Simulation summary

LAK predicts that SrPtO3 in Imma (remark: doubtful: it includes the strain energy of another functional's geometry) has a formation energy per atom of -1.74 eV atom⁻¹.
BLYP gives the barium chromium vanadium oxide BaCrV2O8 in P-3m1 (same cell size and shape as BaMoV2O8) a density of electronic states g(E) within roughly 0.4 eV on either side of the Fermi level of 0.287 states/eV per atom, a near-E_F spin polarization of 99.94 % and a largest on-site spin moment of 1.617 μB.
HSE06+D3 gives C2H2N2O in Pnma (at a pressure of 4 GPa) an average volume per atom of 9.4 Å³ per atom.
PBEsol predicts that intermetallic Fe2Pt3Ni2 in Cm (under biaxial strain of -3% in the (010) plane) has a unit-cell edge length a of 8.439 Å, a b lattice parameter of 2.757 Å, a cell length c of 7.552 Å, a theoretical density of 15.44 g/cc, a mean distance to the closest neighbouring atom of 2.485 Å and a shortest Fe–X distance (X in the first shell) of 2.405 Å.
r2SCAN predicts that Hg2Cd3S3Te2 in R3m has a formation energy per atom of -0.48 eV atom⁻¹.
LDA gives B2 ruthenium monoaluminide (under biaxial strain of +0.8% in the (110) plane) a density of electronic states g(E) within roughly 0.2 eV on either side of the Fermi level of 0.764 states/eV per atom, a Fermi velocity averaged over the Fermi surface of 5.752 10⁵ m/s, an energy difference ΔE with respect to the unstrained lattice of 2.229 meV/atom and a mean biaxial stress (tension positive) of 3.446 GPa.
MS1 predicts that lanthanum sulfofluoride in P63/mmc has a computed electronic band gap of 2.48 eV. Experimentally, LaSF (P4/nmm) has an optical gap of 2.8 eV (at an unstated temperature).
PET-OMat-S (machine-learned potential) predicts that Zn2HgSe2Te in Cm has a lowest zone-centre optic mode frequency (negative when imaginary) of 31.54 cm⁻¹.
r2SCAN gives the platinum nickel silicide Pt2NiSi in Fmmm (remark: doubtful: the average over energy may be far from the value at the Fermi level itself, and can even change the other way) a density of electronic states g(E) within roughly 0.4 eV on either side of the Fermi level of 0.488 states/eV per atom.
mBJ predicts that the calcium hafnium lead oxide CaHfPb2O6 in F-43m has an electron band mass of 0.40 m0.
r2SCAN+rVV10 predicts that the tin yttrium sulfide SnY4S7 in P-3m1 has an electron band mass of 0.45 m0.
rigid-ion Morse (force field) gives BaCa2MgSnSiO8 in P3 an average volume per atom of 13.8 Å³ per atom.
r2SCAN predicts that the indium gallium aluminum arsenide InGa4Al2As7 in R3m has a formation energy per atom of -0.48 eV atom⁻¹.
PBEsol gives Na2TlNbO4 in I-42m an electron band mass of 0.64 m0.
HISS predicts that rock-salt scandium monobismuthide has a density of electronic states g(E) within roughly 0.4 eV on either side of the Fermi level of 0.108 states/eV per atom.
LDA predicts that CuAl in R-3m has a computed electronic band gap of 0.00 eV. Measurements on CuAl (C2/m) find a band gap of 0 eV (metallic, no gap).